Calculated properties

With HSE06, we obtain for YCoAl2 (Cmcm, no. 63) a formation energy of -0.43 eV per atom. With GGA-PBEsol, we obtain for BaYAgSe3 (Cmcm, no. 63) a formation energy of -1.58 eV per atom. Calculations on La2Ni3PdAs4 (C222) with optB88-vdW (remark: doubtful: it includes the strain energy of another functional's geometry) yield a formation energy of -0.76 eV per atom. Calculations on TiAu4Al (Cmmm, no. 65) with r2SCAN+SOC yield a formation energy of -0.46 eV per atom. Calculations on ordered Sn1.5Ge0.5CPb (R3m, no. 160) with SCAN+rVV10 (remark: doubtful: it includes the strain energy of another functional's geometry) yield a formation energy of 0.73 eV per atom. Calculations on Sr2CuAgP2 (P-6m2) with SCAN (remark: doubtful: it includes the strain energy of another functional's geometry) yield a formation energy of -0.89 eV per atom. Calculations on ordered Zn2SbI0.5Br0.5 (I-4, no. 82) with r²SCAN yield a formation energy of -0.37 eV per atom. Calculations on InGa3P2As2 (Pm) with AM05 (remark: doubtful: it includes the strain energy of another functional's geometry) yield a formation energy of -0.29 eV per atom. With r2SCAN-L, we obtain for ordered NaBeAs0.25P0.75 (I4mm, no. 107) a formation energy of -0.53 eV per atom. With GGA-PBEsol, we obtain for indium tantalate (InTaO4) (Cmmm, no. 65) a formation energy of -2.40 eV per atom. Calculations on ordered ZnS0.2Se0.6Te0.2 (Imm2, no. 44) with SG4 yield a formation energy of -0.57 eV per atom. Calculations on magnesium indium oxide (MgIn2O4) (Cmcm, no. 63) with r²SCAN yield a formation energy of -2.03 eV per atom. With HSE06, we obtain for RbMoF6 (R-3, no. 148) a formation energy of -2.78 eV per atom. As measured, RbMoF6 (R-3) has a formation enthalpy of -2099 kJ/mol (298 K, alkaline hypochlorite hydrolysis calorimetry). Calculations on PtZnSi (P4/nmm, no. 129) with MS2 (remark: doubtful: it includes the strain energy of another functional's geometry) yield a formation energy of -0.31 eV per atom. Calculations on Y2SiTe (P4/mmm, no. 123) with r2SCAN+SOC yield a formation energy of -1.20 eV per atom. Calculations on chalcopyrite CuBSe2 (I-42d) with r²SCAN yield a formation energy of -0.19 eV per atom.